Calculated properties

r2SCAN+D3(BJ) run on silicon(IV) oxide (SiO2) (#4), +4.5% shear deformation between [100] and [010] finished: computed direct band gap = 6.378 eV [lab value: unstrained SiO2 (P42/mnm): optical gap 8.75 eV (single crystal, 290 K, optical absorption threshold)]
r2SCAN+D3(BJ) run on C10H4N4S4 (#14) finished: computed direct band gap = 1.700 eV [lab value: optical gap 2.61 eV (powder, diffuse reflectance)]
DFT-HSE06 run on HgN4H8Cl2 (#12), lattice parameters set to ZnN4H8Cl2 values finished: computed direct band gap = 4.544 eV, optical transition energy (median) = 11.26 eV
rev-vdW-DF2 run on BaIn2O4 (#166), +5.4% shear deformation between [1-100] and [11-20] finished: computed direct band gap = 1.200 eV [lab value: unstrained BaIn2O4 (monoclinic, P21/c): band gap 2.8 eV (powder, diffuse reflectance)]
DFT-HSE06 run on lead metastannate (PbSnO3) (#62), pressurized to 6 GPa finished: computed direct band gap = 3.297 eV [lab value: PbSnO3 (Fd-3m) at ambient pressure: band gap 2.8 eV (powder, UV-vis diffuse reflectance)]
r2SCAN+D3(BJ) run on PAt3 (#148), +1.5% (0001) biaxial strain, out-of-plane dimension fixed finished: computed direct band gap = 1.793 eV
r2SCAN+D3(BJ) run on C28H14S2 (P-1) (remark: doubtful: the cell isn't fully relaxed) finished: computed direct band gap = 1.506 eV
DFT (LDA) run on CdHfN2 (#141) finished: computed direct band gap = 1.582 eV
rev-vdW-DF2 run on InAl3N4 (#6), +3% (001) biaxial strain finished: computed direct band gap = 1.993 eV
DFT-r2SCAN run on K2AgAuSe2 (#12) finished: computed direct band gap = 2.553 eV
DFT-HSE06 run on YTa7O19 (P-6c2), +0.5% biaxial strain in the (0001) plane finished: computed direct band gap = 4.844 eV
DFT (LDA) run on NaInAsH (#186) finished: computed direct band gap = 0.877 eV
HSE06+D3 run on Sc4Se3Te3 (#166), -0.75% (0001) biaxial strain finished: computed direct band gap = 1.896 eV, strain energy per atom = 1.114 meV per atom, mean in-plane stress σ∥ (positive = tensile) = -0.798 GPa
GW (G₀W₀@r2SCAN) run on HgAlGaSe2Te2 (#5) finished: computed direct band gap = 2.077 eV
DFT-HSE06 run on B1 indium mononitride finished: computed direct band gap = 1.942 eV, VRH shear modulus G = 112.5 GPa, modulus of elasticity (Hill average) = 282.4 GPa, C11 = 301.6 GPa, C12 = 138.4 GPa, C44 = 139.4 GPa [lab value: InN (P63mc): band gap 0.7 eV (photoluminescence)]
DD-r2SCANH run on CsHBr2 (#140), +1.5% shear deformation between [110] and [001] finished: computed direct band gap = 7.340 eV
TASK run on Cs2CdSnTeSe3 (#8) finished: computed direct band gap = 2.835 eV
B3PW91 run on NaGaCr2O8 (#12) finished: computed direct band gap = 4.043 eV
DFT (LDA) run on C5FeO5 (#15) finished: computed direct band gap = 3.597 eV
DD-PBE0 run on yttrium monoaluminate (YAlO3) (#62), +3% (100) biaxial strain finished: computed direct band gap = 7.652 eV
vdW-DF-cx run on alpha-cadmium diphosphide, pressurized to 1 GPa finished: computed direct band gap = 1.760 eV [lab value: CdP2 (P43212) at ambient pressure: band gap 2.06 eV (single crystal, 300 K)]
DFT (LDA) run on oxygen difluoride (OF2) (#136) finished: computed direct band gap = 0.631 eV
HSEsol run on MgCd2ZnS4 (#111) finished: computed direct band gap = 2.787 eV, hole effective mass (harmonic mean over directions) = 0.456 m0
r2SCAN0 run on TaNbSe5 (P4/nmm) finished: computed direct band gap = 0.599 eV
r2SCAN0 run on C26H16Se2 (#14) finished: computed direct band gap = 3.628 eV
GW (G₀W₀@r2SCAN) run on AgZnPS2O2 (#5) finished: computed direct band gap = 4.546 eV
DSH run on In2F3 (#12) finished: computed direct band gap = 3.264 eV, optical transition energy (median) = 5.851 eV
HSEsol run on Fr4NaAg3S4 (#12) finished: computed direct band gap = 2.703 eV
HISS run on Mn6Te5S (#146), -0.8% uniaxial strain parallel to [11-20] finished: computed direct band gap = 1.987 eV, maximum local spin moment = 4.619 μ_B
evGW0@r2SCAN run on Ag2Bi2O2SSe (#99) finished: computed direct band gap = 1.387 eV
PBE0@PBE run on KAsHf2O6 (#38) finished: computed direct band gap = 5.991 eV
B1WC run on CuAg3Zn2Si2S8 (P1), -2% uniaxial strain along [010] finished: computed direct band gap = 2.444 eV